- rhombohedral GaInPAs (No. 160), -1% (0001) biaxial strain: HSE06@PBE theoretical Eg (direct) 0.840 eV
- MgGeN2 (R3m), +1.5% biaxial strain in the (0001) plane, other dimensions held: mBJ theoretical Eg (direct) 1.165 eV [lab value: MgGeN2 (Pna21): band gap 4.28 eV (film, optical transmittance)]
- alpha-gallium nitride: PBE0 theoretical Eg (direct) 3.933 eV [lab value: band gap 3.4 eV (wurtzite, at Γ)]
- monoclinic AlIn6As7 (No. 8), uniaxial strain ε = +1.6% along [100]: r2SCAN meta-GGA theoretical Eg (direct) 0.301 eV
- tetragonal ordered Mg0.5Cd0.5Te (No. 122): DFT-LDA theoretical Eg (direct) 1.529 eV
- orthorhombic Zn3CaO4 (No. 38), +2% biaxial strain in (010), no Poisson relaxation: HSE06@PBE theoretical Eg (direct) 2.728 eV
- ZrGe2Si3N8 (C2): DFT (PBEsol) theoretical Eg (direct) 1.852 eV
- trigonal strontium magnesium niobate (Sr3MgNb2O9) (No. 164): HSE06@PBE theoretical Eg (direct) 4.891 eV
- HfO2 (Pca21): optB86b-vdW theoretical Eg (direct) 4.575 eV [lab value: HfO2 (phase not stated): smallest direct gap 5.9 eV]
- orthorhombic Hf2MgO5 (No. 63): PBE0@PBE theoretical Eg (direct) 7.301 eV
- rhombohedral ordered AlP0.5As0.5 (No. 160), [0001] axis strained by +1%, remaining dimensions unchanged: GW (G₀W₀@PBE) theoretical Eg (direct) 2.960 eV
- LaAlPAs (P3m1): MS2 theoretical Eg (direct) 0.879 eV